DFT results

Compound	Symmetry	System	Theory	Remark	Result	lab value
HfGe3O8	Cmmm, No. 65	-	PBEsol	-	volume 10.2 Å³/atom	-
ZrSnS4	-	atomically thin sheet	PBEsol	-	lowest optical phonon at the zone centre (negative if imaginary) 27.44 cm⁻¹	-
Te2MoO9	Cmmm, No. 65	-	MACE-MPA-0 (machine-learned potential)	without LO-TO splitting	highest zone-center phonon frequency 820 cm-1	-
ordered In0.5Al0.5N	P3m1, No. 156	+1.5% biaxial strain in the (0001) plane	AM05	-	hole mass (harmonic mean over directions) 0.396 m_e	-
ordered Rb0.5Li0.5Au	P4/mmm, No. 123	at 2 GPa	PBEsol	-	volume 20.5 Å³/atom	-
palladium	-	-	LDA	-	volume 14.2 Å³/atom	volume 14.75 Å³/atom (diffraction)
Nb3MoS7Se	P3m1, No. 156	-	GFN1-xTB (tight binding)	doubtful: it relaxed to a cell whose proportions differ from the given one's by over 8%	density of states within about 0.4 eV of the Fermi level 0.741 states/eV per atom	-
Ba2ZrPbO6	Fm-3m	-	revTPSS	-	mean electron effective mass 0.37 m_e	-
ferroelectric LiTaO3	R3c	-	r2SCAN	-	calculated band gap 4.36 eV	band gap 4.8 eV
Na2VTeO6	R3, No. 146	-	PBE+U	-	volume 12.9 Å³/atom	-
orthorhombic zinc germanium nitride	Pna21, No. 33	+3% biaxial strain in the (001) plane, other dimensions held	PBE	-	mean electron effective mass 0.15 m_e	-
B-tantalum pentoxide	-	+2.4% biaxial strain in the (001) plane	HSE06@PBE	-	calculated smallest direct gap 5.026 eV	unstrained Ta2O5 (Amm2): band gap 4.0 eV (powder, diffuse reflectance)
Zr3CN2	P-3m1, No. 164	+2.25% uniaxial strain along [1-100]	AM05	-	density of states within about 0.2 eV of the Fermi level 0.292 states/eV per atom	-
NaAg2SbS4	I-42m, No. 121	-	PET-OMAD-S (machine-learned potential)	-	elastic constant C44 11.24 GPa; Poisson's ratio (Hill average) 0.404; longitudinal speed of sound in a polycrystal 3.487 km/s; transverse speed of sound in a polycrystal 1.401 km/s; elastic Debye temperature 162.7 K	-
InGaAl2N4	P3m1, No. 156	-	WC	-	calculated band gap 1.20 eV	-
CdTiO2Cl2	Pmm2	-	PBE+D3(BJ)	-	volume 18.1 Å³/atom	-
Hf5NbC2N4	P-3m1	-	MACE-MPA-0 (machine-learned potential)	-	volume 11.7 Å³/atom	-
molybdenum ditelluride	-	atomically thin sheet	rSCAN	-	electron affinity 3.99 eV	-
GeSi5	P3m1	+1% uniaxial strain along [0001]	LDA	-	mean electron effective mass 0.27 m_e	-
Pb2HfTiO6	I4/m, No. 87	-1.6% biaxial strain in the (001) plane	PBEsol	-	lattice constant a 5.547 Å; lattice constant c 8.182 Å; density 9.717 g/cm³; mean distance to the nearest neighbour 2.095 Å; shortest distance from Hf to its first shell of neighbours 2.047 Å; longest distance from Hf to its first shell of neighbours 2.088 Å	-
Sr2NCl	R-3m	-	PBE	without LO-TO splitting	highest zone-center phonon frequency 375 cm-1	-
FePtPdNi	R3m, No. 160	+2% biaxial strain in the (10-10) plane	PBEsol	-	calculated band gap 0.00 eV	-
Hg3InGa2C3	P-62m, No. 189	-	PET-MAD-S 1.6 (machine-learned potential)	-	volume 17.8 Å³/atom	-
hcp hafnium	P63/mmc, No. 194	-	SevenNet-l3i5 (machine-learned potential)	-	volume 22.5 Å³/atom	volume 22.38 Å³/atom (diffraction)
CoPtNi2Si4	Pm, No. 6	-	r2SCAN	-	density of states within about 0.2 eV of the Fermi level 0.268 states/eV per atom	-
2H-silicon carbide	-	-1% biaxial strain in the (0001) plane	PBEsol	without LO-TO splitting	highest zone-center phonon frequency 835 cm-1	unstrained SiC (3-layer polytype, F-43m): highest zone-centre phonon 795 cm⁻¹ (Raman)
phosphorus pentasulfide	Fdd2, No. 43	-	r2SCAN	-	calculated band gap 1.79 eV	-
In2AlAsSb2	P3m1, No. 156	-	LDA	without LO-TO splitting	highest zone-center phonon frequency 319 cm-1	-
NbZr2TiO8	P-4m2, No. 115	-	r2SCAN	doubtful: it includes the strain energy of another functional's geometry	formation energy -3.33 eV/atom	-
8H-ZnS	P63mc	+2% uniaxial strain along [0001], other dimensions held	r2SCAN	-	energy relative to the unstrained cell 3.310 meV/atom; uniaxial stress, positive in tension 2.920 GPa	-
Ba4BiSb	I4mm, No. 107	-3% biaxial strain in the (001) plane	PBEsol	doubtful	density of states within about 0.2 eV of the Fermi level 0.731 states/eV per atom	-
MgPb	Pmma, No. 51	-	r2SCAN	-	calculated band gap 0.00 eV	-